First-principles data

[DD-r2SCANH+SOC] GaInP₂ (Cmmm): theoretical band gap = 1.9 eV [experiment: GaInP2 (phase not stated): band gap = 1.83 eV (p-type)]
[SCAN] SSc₂Te (P6₃/mmc), -3.6% isotropic strain within the (0001) plane: theoretical band gap = 0.0 eV
[SCAN] Al₅As₅GaSb (P3m1): theoretical band gap = 0.4 eV
[DFT-HSE06] SnSi3 (P-3m1): theoretical band gap = 0.4 eV
[evGW0@r2SCAN] chalcopyrite CuInS2 (I-42d), +2% biaxial strain in the (001) plane: theoretical band gap = 0.5 eV [experiment: unstrained CuInS2 (chalcopyrite, I-42d): band gap = 1.5 eV (298 K)]
[DFT-HSE06] NScTi (P6̄m2), in the ScZrN lattice: theoretical band gap = 0.0 eV
[GW (G0W0 from HSE06)] InScSe₂ (P6₃/mmc), +2% biaxial strain in (0001), no Poisson relaxation: theoretical band gap = 0.7 eV
[DFT-HSE06] SeTeZr (C2/m), +0.8% uniaxial strain parallel to [100] (remark: doubtful): theoretical band gap = 0.2 eV
[DFT-HSE06] Fe₂Si (P3̄m1): theoretical band gap = 0.0 eV
[DFT-HSE06] BPt (I4/mmm): theoretical band gap = 0.0 eV
[DFT-HSE06] SrRhGa6 (P4/mmm): theoretical band gap = 0.0 eV
[DD-PBE0] wurtzite-stannite CdCu₂Se₄Si, +2% uniaxial strain parallel to [100]: theoretical band gap = 1.3 eV
[DFT-PBEsol] FeGe₂ (I4/mcm), +1.6% isotropic strain within the (110) plane: theoretical band gap = 0.0 eV [experiment: unstrained FeGe2 (I4/mcm): band gap = 0 eV (metallic, no gap)]
[DFT-HSE06] Hf₂O₆PbSr (Imm2), -2% uniaxial strain parallel to [001]: theoretical band gap = 4.7 eV
[DFT (LDA)] Si₄Ta₃Te₄Zr (I4mm): theoretical band gap = 0.0 eV
[RS-DDH] RbHS (Cmcm), -1% biaxial strain in the (001) plane: theoretical band gap = 5.7 eV
[TASK] B₅N₄P (I4̄): theoretical band gap = 3.8 eV
[SCAN] wurtzite CSi, -0.8% uniaxial strain parallel to [11̄00]: theoretical band gap = 2.6 eV [experiment: unstrained CSi (2H, P63mc): band gap = 3.2 eV]
[GW (G0W0 from r2SCAN)] InAl2P2As (I-4m2), -4.5% biaxial strain in the (110) plane, other dimensions held: theoretical band gap = 1.9 eV
[DFT-HSE06] AlCdInO₄ (Imma): theoretical band gap = 3.1 eV
[DFT-HSE06] AlInZr₂ (P4/mmm): theoretical band gap = 0.0 eV
[rev-vdW-DF2] Lu (P6₃/mmc), +3% biaxial strain in (112̄0), no Poisson relaxation: theoretical band gap = 0.0 eV [experiment: unstrained Lu (P63/mmc): band gap = 0 eV (a metal, no gap)]
[DFT-HSE06] Nb₄W₅ (C2/m): theoretical band gap = 0.0 eV
[rVV10] C (R3̄m), +1.2% uniaxial strain parallel to [0001]: theoretical band gap = 0.0 eV [experiment: unstrained C (phase not stated): band gap = 5.2 eV]
[DFT-PBEsol] Br₄F₄K₃Rb (Amm2): theoretical band gap = 2.0 eV
[DFT-HSE06] AuCu₂Ir₆Ta₃ (Immm): theoretical band gap = 0.0 eV
[DFT-HSE06] Rb2CsNbS4 (I-42m): theoretical band gap = 3.5 eV
[HISS] Bi₂LaO₄Se₂Y (Amm2): theoretical band gap = 2.4 eV
[HSEsol] rutile-type O₂Zr: theoretical band gap = 5.2 eV [experiment: O2Zr (phase not stated): band gap = 5.8 eV (indirect)]
[DFT-HSE06] CrGe₂ (I4/mmm), in the CrSi₂ lattice: theoretical band gap = 0.0 eV
[r2SCAN+D3(BJ)] BeO₄Zn₃ (P4̄m2): theoretical band gap = 1.8 eV
[DFT-r2SCAN] A-type Y2O3 (P-3m1), +2.25% uniaxial strain along [1-100]: theoretical band gap = 4.7 eV [experiment: unstrained Y2O3 (Ia-3): band gap = 5.6 eV (approximate)]